DFT results

We ran PET-OMAD-S (machine-learned potential) on C40 CrSi2 in P6222 (at 1.5 GPa) and found that its volume is 11.5 A^3/atom. When CrSi2 (P6422) at ambient pressure is measured, the volume is 12.02 Å³/atom (diffraction).